HSE06 gives Gd2O3 (P6/mmm) a calculated band gap of 2.96 eV. When Gd2O3 (Ia-3) is measured, the band gap is 5.4 eV (at an unstated temperature). PBE+D3(BJ) predicts that Pt4SSe3Te4 (P3m1) has a calculated band gap of 0.00 eV. HSEsol predicts that Ba2GaO6Os (Fm-3m, No. 225) (remark: not the ground state) has a calculated band gap of 1.89 eV. HSE06 gives a sheet of Hf2SSe4Te3Zr2 (uniaxial Δa/a0 = +2%, with a the shortest lattice vector) (remark: doubtful: the step to a band edge, which was taken from another method's bands, may not hold here) a calculated band gap of 0.24 eV. GW (G0W0 from PBE) predicts that α-quartz silicon(IV) oxide (P3_221, No. 154) has a calculated band gap of 8.86 eV. Experiment gives it a band gap of 9.0 eV (quartz, approximate). LAK predicts that Zr3GeO8 (Cmmm) has a calculated band gap of 3.06 eV. HSE03 gives GaN6Sc5 (P2/m, No. 10) a calculated band gap of 1.11 eV. HSE06@PBE gives BClN2Sr2 (R-3m, No. 166) (lattice parameters set to Sr2BN2Br values) a calculated band gap of 3.51 eV.